DFT results

O₃Y₂, thin film exposing the (100) face, t ≈ 11 Å, outermost O atoms replaced with S by r2SCAN => conduction band minimum below the vacuum level 2.89 eV
1T-HfSe2 [P-3m1], sheet, 4 layers by HSE06@PBE => calculated band gap Eg 1.13 eV [observed: bulk HfSe2 (P-3m1): band gap = 1.0 eV (295 K, scanning tunnelling spectroscopy)]
rock salt PSc by mBJ => calculated HOMO-LUMO gap 0.000 eV
CuPtAl6 [P4/mmm] by PET-OMat-S (machine-learned potential) => volume 15.1 Å^3/atom
(0001) phenacite-type Ge₃N₄ surface, t_film = 7.7 Å by PBEsol => conduction band minimum below the vacuum level 5.14 eV
(110) AlGaTi₂ surface [P4/mmm], t_film = 4.0 Å by PBE => ⟨dNN⟩ 2.757 Å, vertical distance between the film's topmost and bottommost nuclei 2.046 Å, shortest interatomic distance 2.697 Å
BaSnF4 [P4/nmm], sheet, 1 layer by HSE06@PBE => calculated minimum vertical band gap 5.570 eV
NbAs [I41md], (100) surface, 5.2 Å film by rev-vdW-DF2 (remark: doubtful: it includes the strain energy of another functional's geometry) => surface energy per unit area 2.55 J m-2